Cs2Li2TiO4 [P-1], As substituting for O (site 2 of 4), 1 in 16 | r2SCAN+rVV10 (remark: doubtful: it includes the strain energy of another functional's geometry) | energy of substitution: 5.45 eV
Y$_{4}$Co$_{2}$Ni$_{6}$SiGe$_{7}$ [#121] | r2SCAN | theoretical VBM–CBM gap: 0.00 eV
Na$_{3}$CoO$_{2}$(100) [#136], 13.9 Å thick | r2SCAN | E$_{vac}$ − E$_{VBM}$: 2.45 eV
Y$_{8}$As$_{3}$PS$_{4}$ [#166], neutral arsenic-on-sulfur antisite (As$_{\mathrm{S}}$) (site 2 of 2), 32 atoms per supercell | optPBE-vdW | density of states within about 0.4 eV of the Fermi energy: 0.311 states/eV per atom
AgGaP$_{2}$Se$_{6}$ [#5] | MACE-MPA-0+D3(BJ) (machine-learned potential) | volume: 23.5 Å³/atom; vs lab value: AgGaP2Se6 (P-31c): volume = 23.44 Å³/atom (diffraction)
Ti$_{2}$Sn [#139], neutral titanium-on-tin antisite (Ti$_{\mathrm{Sn}}$), Sn-rich environment, 27 atoms per supercell | r2SCAN | formation energy: 1.32 eV
Mo2Ru2CN [Pm], neutral Mo vacancy (next to 2 C and 1 N), 36-atom cell, from the pure elements | r2SCAN | formation energy: 2.48 eV
VMo$_{4}$(0001) [#166], 4.5 Å thick | mBEEF | density of states within about 0.2 eV of the Fermi energy: 1.229 states/eV per atom
La$_{3}$Pt$_{2}$Si$_{4}$(110) [#12], 7.8 Å thick | HSE06 | theoretical VBM–CBM gap: 0.00 eV
Cd2ZnHg3S5Te [P1] | r2SCAN | volume: 26.1 Å³/atom
MnFe$_{6}$Ga$_{6}$ [#71] | r2SCAN | a-axis length: 4.951 angstrom | b lattice parameter: 8.417 angstrom | lattice constant c: 8.554 angstrom
ScTi$_{3}$(001) [#59], 10.4 Å thick | GAM | density of states within about 0.2 eV of the Fermi energy: 1.627 states/eV per atom
Mg5ZnIn2 [C2/m], neutral In-on-Mg antisite (next to 4 In, 6 Mg and 2 Zn), 32-atom cell, from the pure elements | HSE06 (remark: doubtful: it includes the strain energy of another functional's geometry) | formation energy: 0.02 eV
Ti$_{2}$Te(101) [#139], 13.0 Å thick | mBEEF | density of states within about 0.2 eV of the Fermi energy: 1.168 states/eV per atom
LaYGaAl [#216], substitutional germanium on the aluminum site (Ge$_{\mathrm{Al}}$), 1 in every 16 substituted | PBEsol | density of states within about 0.4 eV of the Fermi energy: 0.496 states/eV per atom
MgLa2Zn [Fm-3m] | HSE06 (remark: doubtful: it includes the strain energy of another functional's geometry) | formation enthalpy: -0.22 eV atom⁻¹